Computed values

Compound	Symmetry	System	Functional	V/N [Å3/atom]	expt.
CdMg3Te4	P-4m2	-	r2SCAN+D3(BJ)-ATM	34	-
ScPb2NbO6	Pmm2	ε_[010] = -0.8%, uniaxial	DFT (LDA)	13	-
SnGe4SeTe4	Cm	+2% equibiaxial strain in (010)	PET-OMAD-S (machine-learned potential)	27	-
cubic SrRuO3	Pm-3m	at 7.5 GPa	PET-OMat-S (machine-learned potential)	12	SrRuO3 (Pnma) at ambient pressure: volume 12.08 Å³/atom (diffraction)
Li4Cu2Fe2O7	C2/c	-	PBE+U	10	-
monoclinic ZrO2	P21/c	-1% biaxial strain in the (001) plane	PET-OMat-S (machine-learned potential)	12	unstrained ZrO2 (P21/c): volume 11.73 Å³/atom (298 K, diffraction)
WCrS2Se2	P3m1	-	vdW-DF-cx	18	-
TaTi2MoCN3	P3m1	-	DFT-PBE	10	-
Co5Ge2Si3	P4/mmm	at 8 GPa	DFT-PBEsol	11	-
B2 RuHf	Pm-3m	-	rev-vdW-DF2	17	volume 16.77 Å³/atom (diffraction)
beta-Mg3As2	P-3m1	-	PBE+D3(BJ)	21	Mg3As2 (Pn-3m): volume 22.70 Å³/atom (diffraction)
MnPTe3	C2	-	rev-vdW-DF2	26	-
δ-HfN	-	-	PET-OMat-S (machine-learned potential)	12	volume 11.53 Å³/atom (diffraction)
In2AlBSb4	Cm	-	DFT-PBEsol	28	-
Pt3PdSi4	Pm	+3.6% equibiaxial strain in (100)	DFT-PBEsol	15	-
CSiO4	I41md	-1.2% uniaxial strain along [110]	DFT-PBEsol	9	-